formula; space group; system; functional; result; measured
ordered Sc0.5In0.5N; R3m; -1.6% biaxial strain in the (0001) plane; DFT-PBEsol; "Voigt–Reuss–Hill shear modulus 43.82 GPa; E_VRH 120.1 GPa; C11 241.9 GPa; C12 126.5 GPa; C13 99.70 GPa"; -
half-Heusler LiZnN; -; -; DFT-PBEsol; "Voigt–Reuss–Hill shear modulus 93.76 GPa; E_VRH 226.1 GPa; C11 293.7 GPa; C12 45.12 GPa; C44 77.55 GPa"; -
MgO; Fm-3m; +6.75% shear strain between [001] and [110]; DFT-PBEsol; "Voigt–Reuss–Hill shear modulus 123.7 GPa; E_VRH 294.3 GPa; elastic strain energy 19.20 meV/atom; σ_shear 9.733 GPa; ν_VRH 0.189"; "unstrained MgO (Fm-3m): shear modulus = 130.2 GPa (experimental value quoted from Sinogeikin and Bass); unstrained MgO (cubic, Fm-3m): Young's modulus = 320 GPa; unstrained MgO (rock salt, Fm-3m): Poisson's ratio = 0.18 (293 K)"
Li2MgPb; Fm-3m; -; PET-OMAD-S (machine-learned potential); "Voigt–Reuss–Hill shear modulus 14.36 GPa; E_VRH 36.99 GPa; C11 32.86 GPa; C12 27.14 GPa; C44 35.35 GPa; ν_VRH 0.288"; -
NbWSi4; Cmmm; -; PET-OMat-S (machine-learned potential); "Voigt–Reuss–Hill shear modulus 137.7 GPa; E_VRH 332.6 GPa; ν_VRH 0.208; longitudinal sound speed in the polycrystalline material 7.019 km/s; isotropic aggregate V_S 4.264 km/s; Θ_D (elastic) 579.0 K"; -
ordered CuI0.5Cl0.5; P-4m2; -; PET-OMAD-S (machine-learned potential); "Voigt–Reuss–Hill shear modulus 13.62 GPa; E_VRH 37.68 GPa; maximum phonon frequency at Γ (simulation cell) 213.5 cm⁻¹; ν_VRH 0.383; longitudinal sound speed in the polycrystalline material 3.650 km/s; isotropic aggregate V_S 1.589 km/s"; -
wurtzite AlN; P63mc; -2.25% uniaxial strain along [11-20]; DFT-PBEsol; "Voigt–Reuss–Hill shear modulus 119.8 GPa; E_VRH 302.3 GPa; elastic strain energy 5.518 meV/atom; uniaxial normal stress (compression negative) -7.536 GPa; ν_VRH 0.262"; unstrained AlN (P63mc): shear modulus = 137 GPa (ceramic, 298 K, hot-pressed), Young's modulus = 350 GPa (typical value), Poisson's ratio = 0.24 (ceramic, substrate material)
rock-salt NaF; Fm-3m; -; DFT-PBEsol; "Voigt–Reuss–Hill shear modulus 31.49 GPa; E_VRH 77.74 GPa; C11 102.8 GPa; C12 21.78 GPa; C44 26.59 GPa"; shear modulus = 31.3 GPa (298 K, Hill average of single-crystal elastic constants, ultrasonic), Young's modulus = 76 GPa, C11 = 97 GPa (295 K), C12 = 23.8 GPa (NaCl type, single crystal, 300 K), C44 = 28.1 GPa (295 K)
rutile SnO2; P42/mnm; -; PET-OMAD-S (machine-learned potential); "Voigt–Reuss–Hill shear modulus 61.73 GPa; E_VRH 166.4 GPa; C11 194.2 GPa; C12 178.4 GPa; C13 136.5 GPa; C33 387.4 GPa"; shear modulus = 98 GPa (polycrystal, 293 K), Young's modulus = 230 GPa (typical, dense ceramic), C11 = 261.7 GPa (single crystal), C12 = 177 GPa (single crystal, ultrasonic pulse superposition), C13 = 155.5 GPa (cassiterite (rutile structure), 298 K), C33 = 449.6 GPa (single crystal)
B2NP; P3m1; +1.6% uniaxial strain along [1-100]; DFT-PBEsol; "Voigt–Reuss–Hill shear modulus 184.0 GPa; E_VRH 428.9 GPa; elastic strain energy 2.840 meV/atom; uniaxial normal stress (compression negative) 6.408 GPa; ν_VRH 0.166; longitudinal sound speed in the polycrystalline material 12.08 km/s"; -
ordered BaTe0.5S0.5; P4/mmm; -; PET-OMAD-S (machine-learned potential); "Voigt–Reuss–Hill shear modulus 19.77 GPa; E_VRH 50.31 GPa; maximum phonon frequency at Γ (simulation cell) 134.6 cm⁻¹; E_mix (ref. BaS and BaTe, both Fm-3m) 84.61 meV/atom; ν_VRH 0.273; longitudinal sound speed in the polycrystalline material 3.615 km/s"; -
delafossite AgInO2; R-3m; +1.5% biaxial strain in the (0001) plane; DFT-PBEsol; "Voigt–Reuss–Hill shear modulus 31.38 GPa; E_VRH 86.33 GPa; C11 160.2 GPa; C12 65.66 GPa; C13 85.16 GPa"; -